Q: What does PW91 give for Mo$_6$C$_5$ (C2/m, no. 12)?
A: The computed band gap is 0.00 eV.

Task: estimate the HSE06@PBE result for thallium indium disulfide-II.
Answer: computed band gap 0.99 eV
In the lab, TlInS2 (C2/c) shows a band gap of 2.2 eV (indirect).

Task: estimate the r²SCAN result for Sn$_2$NCl (P$\bar{4}$m2, no. 115).
Answer: computed band gap 0.00 eV

Q: What does LDA (VWN) give for PtCoSi$_2$ (P4/mmm, no. 123)?
A: The computed band gap is 0.00 eV.

Q: What does PBE+D3+U give for CdZnS2 (P3m1) (+2% uniaxial strain along [0001])?
A: The computed band gap is 1.35 eV.

Q: What does SCAN give for antifluorite magnesium plumbide?
A: The computed band gap is 0.00 eV.

Q: What does HSE give for SrPbHfTiO$_6$ (Pm, no. 6) (P = 6 GPa)?
A: The computed band gap is 3.72 eV.

Q: What does LDA give for AlBN$_2$ (P3m1, no. 156)?
A: The computed band gap is 1.89 eV.

Q: What does HSE06@PBE give for barium aluminum niobate (P4/mmm, no. 123) (lattice fixed to that of Pb$_2$AlNbO$_6$)?
A: The computed band gap is 2.26 eV.

Q: What does r2SCAN+D3(BJ) give for a two-dimensional crystal of antimony trisulfide?
A: The computed band gap is 0.94 eV.

Task: estimate the LDA (VWN) result for LaMnCo (Imma, no. 74) ((001)-plane biaxial strain: +3%, cell clamped out of plane).
Answer: computed band gap 0.00 eV

Task: estimate the LDA result for CsTlF$_2$ (P4/mmm, no. 123).
Answer: computed band gap 2.72 eV

Q: What does GGA-PBE give for ordered SrZr$_{0.5}$Ti$_{0.5}$O$_3$ (I4/m, no. 87) (+1.5% isotropic strain within the (110) plane)?
A: The computed band gap is 2.55 eV.

Task: estimate the HSE06@PBE result for Pb2SnI6 (P-3m1).
Answer: computed band gap 2.52 eV

Q: What does GGA-PBEsol give for Li$_2$Ba$_2$Cd$_3$Sn$_3$ (Cm, no. 8)?
A: The computed band gap is 0.00 eV.

Task: estimate the GFN1-xTB (tight binding) result for beta-Si3N4 (P63/m) (+2.4% uniaxial strain along [1-100]).
Answer: computed band gap 4.68 eV
Measurements on unstrained Si3N4 (c (cubic), Fd-3m) find a band gap of 4.8 eV.

Task: estimate the HSE03 result for SnHfO$_4$ (Cmmm, no. 65) (lattice fixed to that of SnGeO$_4$).
Answer: computed band gap 4.51 eV

Task: estimate the GGA-PBE result for Li$_2$Si (R$\bar{3}$m, no. 166) (-2% uniaxial strain parallel to [0001]).
Answer: computed band gap 0.00 eV

Task: estimate the r²SCAN result for TaVO4 (Cmmm).
Answer: computed band gap 0.00 eV

Q: What does LAK give for Mo$_2$As$_2$O (R$\bar{3}$m, no. 166) (+3% uniaxial strain parallel to [0001])?
A: The computed band gap is 0.00 eV.

Task: estimate the AM05 result for PbZrTa$_2$Se$_8$ (Cm, no. 8) (remark: doubtful: the gap is so narrow that the bands may be crossed or inverted).
Answer: computed band gap 0.03 eV

Q: What does HSE03 give for ordered AgTa$_{0.5}$Nb$_{0.5}$O$_3$ (R$\bar{3}$, no. 148)?
A: The computed band gap is 2.52 eV.

Q: What does HSE give for B1 indium nitride?
A: The computed band gap is 0.98 eV.
As measured, InN (P63mc) has a band gap of 0.7 eV (approximate).

Q: What does revPBE+D3(BJ) give for CdZn$_2$S$_3$ (P3m1, no. 156)?
A: The computed band gap is 1.55 eV.

Q: What does mBJ give for Si$_2$GeO$_6$ (C222, no. 21) (-1% isotropic strain within the (010) plane)?
A: The computed band gap is 7.44 eV.

Task: estimate the HSE06@PBE result for P-gold(I) bromide (-2% uniaxial strain parallel to [100]).
Answer: computed band gap 2.38 eV

Task: estimate the PBE+D3(BJ) result for ordered MoS$_{1.5}$Se$_{0.5}$ (P3m1, no. 156).
Answer: computed band gap 0.69 eV
Experimentally, MoS1.5Se0.5 (alloy, P63/mmc) has an optical gap of 1.79 eV (1 layer, photoluminescence).

Task: estimate the PBE+rVV10L result for TiGaSb (Fdd2, no. 43) (+2.4% isotropic strain within the (010) plane).
Answer: computed band gap 0.00 eV

Task: estimate the HSE result for InScZnO$_4$ (R3m, no. 160) (-1.5% uniaxial strain parallel to [1$\bar{1}$00]).
Answer: computed band gap 3.44 eV

Task: estimate the HSE06@PBE result for GdFeO3-type barium zirconium sulfide (+3% isotropic strain within the (100) plane).
Answer: computed band gap 1.71 eV
In the lab, unstrained BaZrS3 (distorted perovskite, Pnma) shows a band gap of 1.7 eV (powder, photoluminescence and diffuse reflectance).

Q: What does HSE give for In$_2$GeSiO$_7$ (Cm, no. 8)?
A: The computed band gap is 4.01 eV.

Q: What does optB86b-vdW give for ordered Zr$_{0.5}$Ti$_{0.5}$NbN$_2$ (R3m, no. 160)?
A: The computed band gap is 0.00 eV.